Simulation summary

crystal & space group & case & functional & remark & result & measured \\
\hline
TeO2 & C2, #5 & +3% isotropic strain within the (100) plane & r2SCAN & - & unit-cell edge length b 4.798 Å; c-axis lattice parameter 5.523 Å; crystal density 5.393 g/cc; mean NN distance 1.886 Å; maximum first-shell bond length around tellurium 1.981 Å; strain perpendicular to the (100) plane -2.947 % & unstrained TeO2 (paratellurite, P41212): density = 5.99 g/cm³ (298 K) \\
GaCl & Cmcm, #63 & +1.6% uniaxial strain parallel to [001] & rVV10 & doubtful & unit-cell edge length b 11.08 Å & - \\
HgMoO4 & C2/c, #15 & +2.4% isotropic strain within the (100) plane & r2SCAN & - & unit-cell edge length b 6.283 Å; c-axis lattice parameter 5.262 Å; crystal density 7.024 g/cc; mean NN distance 1.846 Å; shortest center-to-vertex distance in the Mo coordination polyhedron 1.718 Å; maximum first-shell bond length around molybdenum 1.945 Å & HgMoO4 (C2/c): a = 11.282, b = 6.055, c = 5.154 Å (structure determination, on the paper's own axes) \\
V2O5 & P-1, #2 & - & rVV10 & - & unit-cell edge length b 6.621 Å; crystal density 3.274 g/cc; mean NN distance 1.686 Å; maximum first-shell bond length around oxygen 2.024 Å & V2O5 (rhombic, Pmmn): density = 3.357 g/cm³ (291 K) \\
Zn3Al & C2/m & -1% biaxial strain in the (010) plane & r2SCAN & doubtful: the k-mesh, or the interpolation on it, may be too coarse & unit-cell edge length b 2.957 Å; crystal density 6.250 g/cc; maximum first-shell bond length around zinc 2.957 Å; strain perpendicular to the (010) plane 1.397 % & - \\
Fr2AsOCl3F2 & Cm, #8 & - & r2SCAN & doubtful: two programs disagree under PBEsol & unit-cell edge length b 9.445 Å; average distance from F to the nearest atom 1.804 Å & - \\
N & C2221, #20 & - & HSE06+D3 & - & unit-cell edge length b 6.251 Å; crystal density 1.098 g/cc; mean NN distance 1.102 Å & N2 (solid): density = 1.0265 g/cm³ (solid nitrogen) \\
Pd4Sn & Cmmm & - & r2SCAN & doubtful & unit-cell edge length b 11.13 Å & - \\
K6Hg3O & C2/m, #12 & under 1 GPa & r2SCAN & - & unit-cell edge length b 7.509 Å; c-axis lattice parameter 6.991 Å; crystal density 4.133 g/cc; mean NN distance 2.640 Å; shortest center-to-vertex distance in the Hg coordination polyhedron 2.811 Å; maximum first-shell bond length around mercury 2.811 Å & - \\
KVOBr3Cl & P1, #1 & +0.75% isotropic strain within the (001) plane & r2SCAN & - & unit-cell edge length b 6.785 Å; c-axis lattice parameter 7.262 Å; crystal density 3.318 g/cc; mean NN distance 2.279 Å; shortest center-to-vertex distance in the Br coordination polyhedron 2.428 Å; maximum first-shell bond length around bromine 2.458 Å & - \\
LiO8 & Cm, #8 & under 1.5 GPa & r2SCAN & doubtful: two programs disagree under PBEsol & unit-cell edge length b 5.819 Å; maximum first-shell bond length around lithium 2.195 Å & - \\
Cu2SnGeO6 & Pmm2, #25 & - & r²SCAN+D3(BJ) & not the ground state; doubtful: two programs disagree under rVV10 & unit-cell edge length b 7.844 Å & - \\
BTe & Fmm2, #42 & - & r²SCAN+D3(BJ) & doubtful & unit-cell edge length b 15.51 Å & - \\
GeTiO4 & Cc, #9 & - & r2SCAN & doubtful & unit-cell edge length b 9.557 Å & - \\
InAu2AsS4 & P1, #1 & under 2 GPa & PBEsol & doubtful & unit-cell edge length b 6.017 Å; relative volume change -12.65 % & - \\
ZnV2O6 & C2, #5 & - & PBEsol & - & unit-cell edge length b 3.606 Å; c-axis lattice parameter 6.735 Å; crystal density 3.654 g/cc; mean NN distance 1.733 Å; β angle of the conventional unit cell 95.35 °; shortest center-to-vertex distance in the Zn coordination polyhedron 1.909 Å & - \\
CaAuF5 & P-1 & -1% biaxial strain in the (001) plane & r2SCAN & doubtful: two programs disagree under PBEsol & unit-cell edge length b 5.033 Å & - \\
CsCuS & Cmcm, #63 & - & HSE06 & doubtful: two programs disagree under PBEsol & unit-cell edge length b 12.05 Å & - \\
Ba3Sn2O7 & Cmmm & +2% biaxial strain in the (001) plane & r2SCAN & doubtful: two programs disagree under PBEsol & unit-cell edge length b 22.68 Å & - \\
Fe6Co4NiPt & C2/m, #12 & - & PBEsol & doubtful & unit-cell edge length b 6.262 Å & - \\
RbVI6 & C2/m, #12 & - & PBEsol & doubtful & unit-cell edge length b 7.179 Å & - \\
AlSe2 & P-1, #2 & - & r²SCAN+D3(BJ) & doubtful & unit-cell edge length b 5.450 Å & - \\
Na2CaSnSTe3 & Cm & +3% biaxial strain in the (100) plane & r2SCAN & - & unit-cell edge length b 9.843 Å; c-axis lattice parameter 8.260 Å; crystal density 3.352 g/cc; mean NN distance 2.685 Å; shortest center-to-vertex distance in the S coordination polyhedron 2.446 Å; maximum first-shell bond length around sulfur 2.784 Å & - \\
Au3Cu2Ag & C2/m, #12 & - & PBEsol & doubtful & unit-cell edge length b 3.899 Å & - \\